First-principles data

an independent-particle absorption spectrum (r2SCAN, shifted to HSE06's gap) predicts that YSc3O6 (Ia-3) has an Abbe number Vd of 41.1, a zero-frequency birefringence at the independent-particle level of 0.000, a variation of the optical absorption onset with polarisation of 0.00 eV, a static refractive index in the independent-particle approximation of 1.96, an IPA optical dielectric constant of 3.83 and a theoretical maximum solar cell efficiency for a film 50 nm thick of 0.0 %. r2SCAN with independent particles and HSE06's gap predicts that rhombohedral InNaS₂ (R3̄m) has an Abbe number Vd of 18.0, a variation of the optical absorption onset with polarisation of 0.21 eV, an IPA optical dielectric constant of 5.47, a theoretical maximum solar cell efficiency for a film 500 nm thick of 0.8 % and an α at λ = 589 nm of 0.00 per μm. r2SCAN with independent particles and HSE06's gap gives Ca(N3)2 (Fddd) an Abbe number Vd of 24.6, a variation of the optical absorption onset with polarisation of 0.18 eV, an IPA optical dielectric constant of 3.61, a theoretical maximum solar cell efficiency for a film 500 nm thick of 0.0 % and an α at λ = 589 nm of 0.00 per μm. r2SCAN with independent particles and HSE06's gap predicts that trigonal Al₂ScCON (P3m1) has an Abbe number Vd of 23.1, a variation of the optical absorption onset with polarisation of 0.11 eV, an IPA optical dielectric constant of 5.39, a theoretical maximum solar cell efficiency for a film 500 nm thick of 0.1 % and an α at λ = 589 nm of 0.00 per μm. r2SCAN+rVV10 with independent particles and HSE06's gap gives rhombohedral Ga₃O₃N (R3̄m) an Abbe number Vd of 37.6, a variation of the optical absorption onset with polarisation of 0.24 eV, an IPA optical dielectric constant of 4.05, a theoretical maximum solar cell efficiency for a film 500 nm thick of 0.0 % and an α at λ = 589 nm of 0.00 per μm. Measurements on NiO (Fm-3m) find an electronic permittivity of 5.4. r2SCAN+U with independent particles and r2SCAN+U's gap gives rock-salt nickel(II) oxide an Abbe number Vd of 14.0, an IPA optical dielectric constant of 5.34, an α at λ = 589 nm of 0.00 per μm and a theoretical maximum solar cell efficiency for a film 50 nm thick of 0.1 %. r2SCAN with independent particles and HSE06's gap gives cubic ordered Mg₀.₂₅Zn₀.₇₅S (P4̄3m) an Abbe number Vd of 20.6, a variation of the optical absorption onset with polarisation of 0.00 eV, an IPA optical dielectric constant of 4.85, a theoretical maximum solar cell efficiency for a film 500 nm thick of 0.9 % and an α at λ = 589 nm of 0.00 per μm. r2SCAN with independent particles and HSE06's gap predicts that triclinic BaGa₂GeS₆ (BGGS) (P1) has an Abbe number Vd of 17.9, a variation of the optical absorption onset with polarisation of 0.10 eV, an IPA optical dielectric constant of 5.30, a theoretical maximum solar cell efficiency for a film 500 nm thick of 0.0 % and an α at λ = 589 nm of 0.00 per μm. r2SCAN+rVV10 with independent particles and G0W0's gap predicts that MgZn4Te5 (I-4) has an Abbe number Vd of 10.5, a variation of the optical absorption onset with polarisation of 0.00 eV, an IPA optical dielectric constant of 6.57, a theoretical maximum solar cell efficiency for a film 30 nm thick of 1.4 % and an α at λ = 589 nm of 0.00 per μm. r2SCAN with independent particles and HSE06's gap predicts that MgZnS2 (Pna21) has an Abbe number Vd of 22.1, a variation of the optical absorption onset with polarisation of 0.03 eV, an IPA optical dielectric constant of 4.47, a theoretical maximum solar cell efficiency for a film 500 nm thick of 0.0 % and an α at λ = 589 nm of 0.00 per μm. Experimentally, Ga0.5Al0.5N (alloy, P63mc) has an electronic permittivity of 4.4 (film, in the basal plane, infrared ellipsometry). r2SCAN with independent particles and HSE06's gap gives orthorhombic ordered Ga₀.₅Al₀.₅N (Pmc2₁) an Abbe number Vd of 35.3, a variation of the optical absorption onset with polarisation of 0.07 eV, an IPA optical dielectric constant of 4.43, a theoretical maximum solar cell efficiency for a film 500 nm thick of 0.0 % and an α at λ = 589 nm of 0.00 per μm. an independent-particle absorption spectrum (r2SCAN, shifted to HSE06's gap) gives CdZn2S3 (Cc) an Abbe number Vd of 14.4, a photon energy at which the absorption coefficient reaches 1 μm⁻¹ of 2.90 eV, a zero-frequency birefringence at the independent-particle level of 0.012, a variation of the optical absorption onset with polarisation of 0.02 eV, a static refractive index in the independent-particle approximation of 2.29 and an IPA optical dielectric constant of 5.26. r2SCAN with independent particles and HSE06's gap predicts that Lu2Mo3O12 (Pbcn) has an Abbe number Vd of 28.9, a variation of the optical absorption onset with polarisation of 0.06 eV, an IPA optical dielectric constant of 3.22, a theoretical maximum solar cell efficiency for a film 500 nm thick of 0.0 % and an α at λ = 589 nm of 0.00 per μm. r2SCAN with independent particles and HSE06's gap gives monoclinic Sn₃Ca₂O₈ (C2/m) an Abbe number Vd of 41.7, a variation of the optical absorption onset with polarisation of 0.23 eV, an IPA optical dielectric constant of 3.30, a theoretical maximum solar cell efficiency for a film 500 nm thick of 0.0 % and an α at λ = 589 nm of 0.00 per μm. r2SCAN with independent particles and HSE06's gap predicts that wolframite-type scandium niobate has an Abbe number Vd of 30.9, a variation of the optical absorption onset with polarisation of 0.14 eV, an IPA optical dielectric constant of 4.65, a theoretical maximum solar cell efficiency for a film 500 nm thick of 0.0 % and an α at λ = 589 nm of 0.00 per μm. r2SCAN with independent particles and HSE06's gap gives La3Lu2Ga3O12 (Ia-3d) an Abbe number Vd of 45.7. r2SCAN with independent particles and HSE06's gap predicts that Y2Ge2O7 (P43212) has an Abbe number Vd of 51.9, a variation of the optical absorption onset with polarisation of 0.08 eV, an IPA optical dielectric constant of 3.29, a theoretical maximum solar cell efficiency for a film 500 nm thick of 0.0 % and an α at λ = 589 nm of 0.00 per μm. r2SCAN with independent particles and HSE06's gap predicts that Ga2Al4O9 (C2/m) has an Abbe number Vd of 65.1, a variation of the optical absorption onset with polarisation of 0.75 eV, an IPA optical dielectric constant of 3.02, a theoretical maximum solar cell efficiency for a film 500 nm thick of 0.0 % and an α at λ = 589 nm of 0.00 per μm.